First-principles data

SnAg6SO8 in I41/amd, +1% biaxial strain in the (110) plane by PBEsol → calculated energy gap 0.00 eV
Ba2BiTaO6 in R-3 by evGW0@PBEsol → calculated energy gap 3.69 eV; vs measured: Ba2BiTaO6 (R-3): band gap = 3.2 eV (film, 40 nm, optical absorption)
NiPdCoFe in P2/m, +1% biaxial strain in the (001) plane by AM05 → calculated energy gap 0.00 eV
C10H6Cl6N2O2 in P-1 by GW (G₀W₀@r2SCAN) → calculated energy gap 4.93 eV